orthorhombic BaCaAg in Pnma / r2SCAN / net magnetic moment 0.00 μB/atom
TiSeI in P21/m / r2SCAN+rVV10 / largest atomic moment 0.73 μB / magnetisation 0.00 T / size of the spin polarisation at Fermi level 0.0 %
orthorhombic MoNiSi in Cmcm / r2SCAN / formation energy -0.51 eV/atom
RbPdAuCl4 in C2/m / r2SCAN / calculated band gap 1.71 eV
rhombohedral LaCu4Mn3O12 in R-3 / PBE / formation energy -1.41 eV/atom
K2Cu2GeS4 in C222 / r2SCAN+rVV10 / calculated least direct gap 1.21 eV
trigonal U2TaC3 in P-3m1 / PBE / formation energy -0.36 eV/atom
Cs2Mn2O3(SeO3)2 in R3m / r2SCAN+U / formation energy -1.52 eV/atom
tetragonal SrAu3Ge in P4/nmm / r2SCAN / volume 22.1 Å³/atom; vs measured: volume 21.63 Å³/atom (295 K, diffraction)
monoclinic NaScF4 in C2/c / r2SCAN / net magnetic moment 0.00 μB/atom
trigonal Cs2Al2Sb2O7 in P-3m1 / r2SCAN / volume 19.6 Å³/atom
tetragonal Zr6Ag5 in I4/mmm / r2SCAN / volume 20.6 Å³/atom
tetragonal GdRh4B4 in P42/nmc / r2SCAN / largest atomic moment 7.03 μB / magnetisation 0.80 T / size of the spin polarisation at Fermi level 1 % / lead of parallel spins over the best other order 3 meV per magnetic atom
orthorhombic MnSnCl4 in Fdd2 / r2SCAN+U+rVV10 / calculated band gap 3.18 eV
CsKMnGa4O9 in Cm / r2SCAN+U / formation energy -2.09 eV/atom
monoclinic Ru2SiAs in P21/m / r2SCAN / formation energy -0.46 eV/atom
cubic LaNi4Sb12 in Im-3 / r2SCAN / net magnetic moment 0.00 μB/atom
cubic Mn in Im-3m / r2SCAN / largest atomic moment 3.84 μB / magnetisation 0.00 T / size of the spin polarisation at Fermi level 0.0 % / lead of parallel spins over the best other order -259.3 meV per magnetic atom; vs measured: Mn (α (A12), I-43m): ordered moment 0.5 μB (for Mn, 24g1 site)
LaCo2GeC in Cmcm / PBEsol+DMFT at 600 K with a fixed double counting / magnetic ions' share of the states at the poorer edge of the gap by DMFT, taken as 0 if there is no gap or a wide band sets it 0.0 %
cubic TiFeOsGe in F-43m / r2SCAN / formation energy -0.34 eV/atom
orthorhombic Pb2OICl in Cmme / r2SCAN+rVV10 / volume 26.9 Å³/atom
tetragonal Mn7O6Br2 in P-4m2 / r2SCAN+U, by a search for non-collinear orders / net moment with spins free to turn 2.30 μB per formula unit
hexagonal CuNbS2 in P63mc / r2SCAN / formation energy -0.89 eV/atom
monoclinic CsCoMnF6 in C2/m / r2SCAN+U / formation energy -2.76 eV/atom
monoclinic LiCdI3 in Pm / HSE06 / calculated least direct gap 3.22 eV
spinel LiTi2O4 in Fd-3m / r2SCAN / formation energy -3.10 eV/atom
TaTe2 in R3m / r2SCAN+rVV10 / largest atomic moment 0.39 μB / magnetisation 0.05 T / size of the spin polarisation at Fermi level 14 % / lead of parallel spins over the best other order 8 meV per magnetic atom
orthorhombic La2MgO4 in Cmce / r2SCAN / net magnetic moment 0.00 μB/atom
monoclinic NbTeBr3 in P2/c / r2SCAN+rVV10 / formation energy -0.91 eV/atom
tetragonal Gd2Ag2Zn in P4/mbm / r2SCAN / largest atomic moment 7.31 μB / magnetisation 1.61 T / size of the spin polarisation at Fermi level 23 % / lead of parallel spins over the best other order 40 meV per magnetic atom
rhombohedral Ni3Fe2GeO8 in R3m / r2SCAN / density 5.74 g/cm³ / energy above competing phases 10 meV/atom / cohesive energy 5.09 eV/atom
triclinic Li3SbO4 in P-1 / r2SCAN / density 4.57 g/cm³ / energy above competing phases 40 meV/atom / cohesive energy 4.31 eV/atom